vdW-DF-C09 run on Na3GaI4 (sodium gallium iodide) in I4/mmm finished: theoretical widest gap near the Fermi level = 2.129 eV, theoretical gap between filled and empty levels = 2.129 eV
hybrid DFT (HSE06) run on MnS4Sb2 in P-1, bromine-on-sulfur substitution (BrS) (site 2 of 4), 1 in every 16 substituted (remark: not the ground state; doubtful: the moment doesn't fit the electron count, so bands are partly filled on this k-mesh) finished: theoretical widest gap near the Fermi level = 1.384 eV, theoretical gap between filled and empty levels = 0.000 eV, net spin moment of the cell = 20 μB, largest spin moment on one atom = 4.494 μB; vs experiment: undoped MnS4Sb2 (phase not stated): band gap = 1.0 eV (600 to 750 K, thermal gap, electrical conductivity)
r2SCAN50 run on 4H-SiC in P63mc finished: theoretical widest gap near the Fermi level = 5.801 eV, theoretical gap between filled and empty levels = 5.801 eV; vs experiment: band gap = 3.23 eV (4H, approximate)
DD-RSH-CAM run on HfGaF5 (hafnium gallium fluoride) in C2/c, titanium-on-hafnium substitution (TiHf), 1 in every 4 substituted finished: theoretical widest gap near the Fermi level = 5.299 eV, theoretical gap between filled and empty levels = 5.299 eV
hybrid DFT (HSE06) run on Al4As3Sb in I-42m finished: theoretical widest gap near the Fermi level = 1.792 eV, theoretical gap between filled and empty levels = 1.792 eV
DFT-LDA run on CdSn2I6 (cadmium tin iodide) in C2/m, neutral missing iodine atom (VI) (next to 2 Cd and 1 Sn), 27-atom host supercell finished: theoretical widest gap near the Fermi level = 1.087 eV, theoretical gap between filled and empty levels = 0.000 eV
hybrid DFT (HSE06) run on Mg2CdZn5O8 (magnesium cadmium zinc oxide) in P3m1 finished: theoretical widest gap near the Fermi level = 1.787 eV, theoretical gap between filled and empty levels = 1.787 eV
r2SCANh run on weberite-type Ag2F7InMg, mercury-on-indium substitution (HgIn), 1 in every 4 substituted finished: theoretical widest gap near the Fermi level = 1.998 eV, theoretical gap between filled and empty levels = 0.726 eV, net spin moment of the cell = 1 μB, largest spin moment on one atom = 0.564 μB
hybrid DFT (HSE06) run on MgZn6Te7 (magnesium zinc telluride) in R3m, aluminum-on-zinc substitution (AlZn) (site 5 of 6), 1 in every 18 substituted finished: theoretical widest gap near the Fermi level = 1.901 eV, theoretical gap between filled and empty levels = 0.000 eV
TM run on GePdS in Pca21, neutral sulfur-on-palladium antisite (SPd), 24-atom host supercell finished: theoretical widest gap near the Fermi level = 0.238 eV, theoretical gap between filled and empty levels = 0.238 eV
hybrid DFT (HSE06) run on petedunnite (CaO6Si2Zn), iron-on-silicon substitution (FeSi), 1 in every 8 substituted (remark: doubtful) finished: theoretical widest gap near the Fermi level = 2.249 eV
mTASK run on Ag8SeTe3 in P1 finished: theoretical widest gap near the Fermi level = 0.566 eV, theoretical gap between filled and empty levels = 0.566 eV
MS-PBEl run on Ag3PSe4 in Pmn21, tellurium-on-silver substitution (TeAg) (site 1 of 2), 1 in every 12 substituted finished: theoretical widest gap near the Fermi level = 1.083 eV, theoretical gap between filled and empty levels = 0.000 eV
DFT-LDA run on BCuS2 in I-42d, nickel-on-copper substitution (NiCu), 1 in every 8 substituted (remark: doubtful) finished: theoretical widest gap near the Fermi level = 1.219 eV; vs experiment: BCuS2 (I-42d): optical gap = 3.61 eV (at an unstated temperature, by diffuse reflectance, on a powder)
DD-PBE0 run on Al4N3P in Pm finished: theoretical widest gap near the Fermi level = 1.686 eV, theoretical gap between filled and empty levels = 1.686 eV
DFT (PBEsol) run on Bi2O12S3 in C2/c, silver-on-bismuth substitution (AgBi), 1 in every 4 substituted finished: theoretical widest gap near the Fermi level = 3.785 eV, theoretical gap between filled and empty levels = 0.161 eV
optB86b-vdW run on monoclinic O4WZn, selenium-on-zinc substitution (SeZn), 1 in every 4 substituted (remark: doubtful) finished: theoretical widest gap near the Fermi level = 1.745 eV
hybrid DFT (HSE06) run on BeZn3Te4 (beryllium zinc telluride) in P-4m2, chlorine-on-tellurium substitution (ClTe) (next to 2 Be and 2 Zn), 1 in every 16 substituted finished: theoretical widest gap near the Fermi level = 1.943 eV, theoretical gap between filled and empty levels = 0.000 eV
DFT-LDA run on Li2YScSe4 (lithium yttrium scandium selenide) in P2/m, neutral missing lithium atom (VLi) (site 1 of 2), 32-atom host supercell finished: theoretical widest gap near the Fermi level = 1.242 eV, theoretical gap between filled and empty levels = 0.000 eV
DD-RSH-CAM run on Li7VN4 (lithium vanadium nitride) in P42/nmc finished: theoretical widest gap near the Fermi level = 4.516 eV, theoretical gap between filled and empty levels = 4.516 eV
r2SCAN+D3(BJ)-ATM run on HgZn3S4 (mercury zinc sulfide) in R3m, neutral missing zinc atom (VZn) (site 6 of 6), 48-atom host supercell (remark: doubtful: the moment doesn't fit the electron count, so bands are partly filled on this k-mesh) finished: theoretical widest gap near the Fermi level = 0.762 eV, theoretical gap between filled and empty levels = 0.000 eV
hybrid DFT (HSE06) run on ScZn3InO6 (scandium zinc indium oxide) in R3m, cadmium-on-indium substitution (CdIn), 1 in every 4 substituted finished: theoretical widest gap near the Fermi level = 2.399 eV, theoretical gap between filled and empty levels = 0.000 eV, net spin moment of the cell = 1 μB, largest spin moment on one atom = 0.152 μB
hybrid DFT (HSE06) run on RbK2BiI6 (rubidium potassium bismuth iodide) in R3, cesium-on-potassium substitution (CsK) (site 1 of 2), 1 in every 8 substituted finished: theoretical widest gap near the Fermi level = 3.781 eV, theoretical gap between filled and empty levels = 3.781 eV
hybrid DFT (HSE06) run on MgZn3O4 (magnesium zinc oxide) in Cc finished: theoretical widest gap near the Fermi level = 3.115 eV, theoretical gap between filled and empty levels = 3.115 eV; vs experiment: MgZn3O4 (alloy, P63mc): band gap = 3.83 eV (film, optical absorption)
HISS run on Mg26MnSe27 in F-43m finished: theoretical widest gap near the Fermi level = 3.882 eV, theoretical gap between filled and empty levels = 3.882 eV, largest spin moment on one atom = 4.598 μB
HSEsol run on Ag3Cl16I2K3Os3 in P1, two solute atoms near each other finished: theoretical widest gap near the Fermi level = 1.502 eV, theoretical gap between filled and empty levels = 1.128 eV, net spin moment of the cell = 6 μB, largest spin moment on one atom = 1.334 μB
B3PW91 run on AsS2Sb2 in C2/m finished: theoretical widest gap near the Fermi level = 0.994 eV, theoretical gap between filled and empty levels = 0.994 eV
hybrid DFT (HSE06) run on LiSc2TaO6 in R3, neutral Sc vacancy (site 2 of 2), 70-atom cell finished: theoretical widest gap near the Fermi level = 3.307 eV, theoretical gap between filled and empty levels = 2.134 eV, net spin moment of the cell = 1 μB, largest spin moment on one atom = 0.807 μB
hybrid DFT (HSE06) run on Na2CdSnO4 (sodium cadmium tin oxide) in P2/m finished: theoretical widest gap near the Fermi level = 2.808 eV, theoretical gap between filled and empty levels = 2.808 eV
hybrid DFT (HSE06) run on CaSnS2 (calcium tin sulfide) in P4/nmm, germanium-on-tin substitution (GeSn), 1 in every 8 substituted (remark: doubtful: the k-points may have missed a band edge, or a crossing of bands) finished: theoretical widest gap near the Fermi level = 0.689 eV, theoretical gap between filled and empty levels = 0.689 eV
DFT (r2SCAN) run on Li3NpO4 (lithium neptunium oxide) in Fmmm, silver-on-lithium substitution (AgLi) (site 1 of 3), 1 in every 12 substituted (remark: doubtful) finished: theoretical widest gap near the Fermi level = 0.612 eV
r2SCAN+D3(BJ)-ATM run on SrSnO3 (strontium tin oxide) in R-3c, silver-on-strontium substitution (AgSr), 12.5% Ag doping finished: theoretical widest gap near the Fermi level = 2.356 eV, theoretical gap between filled and empty levels = 0.000 eV; vs experiment: undoped SrSnO3 (perovskite, Pnma): optical gap = 4.06 eV